Calculated properties

monoclinic CdHg3TeSe3 (Cm) was studied in DFT (r2SCAN), where its mean atomic volume equals 30.8 Å³/atom.
Within DFT (r2SCAN), cubic Cs2RbAlF6 (Fm-3m) is found to have a mean atomic volume of 18.4 Å³/atom.
orthorhombic LaAlO3 (Imma) was studied in HISS, where its mean atomic volume equals 10.7 Å³/atom. Experiment gives LaAlO3 (Pm-3m) a volume of 11.08 Å³/atom (diffraction).
Within r2SCAN+SOC, orthorhombic PdTe2 (Pnnm) is found to have a mean atomic volume of 25.9 Å³/atom. Experiment gives PdTe2 (P-3m1) a volume of 23.90 Å³/atom (113 K, diffraction).
Within hybrid DFT (HSE06), In4Ga3P3As4 (R3m) is found to have a mean atomic volume of 24.9 Å³/atom.
tetragonal WPd3 (I4/mmm) (under 2.5 GPa) was studied in DFT-PBEsol, where its mean atomic volume equals 14.4 Å³/atom.
monoclinic BeAlSiP3 (Cc) was studied in PET-OMat-S+D3(BJ) (machine-learned potential), where its mean atomic volume equals 17.5 Å³/atom.
Within DFT (r2SCAN), rhombohedral AgNO3 (R-3c) is found to have a mean atomic volume of 13.0 Å³/atom. Measurements on AgNO3 (Pbca) find a volume of 12.97 Å³/atom (diffraction).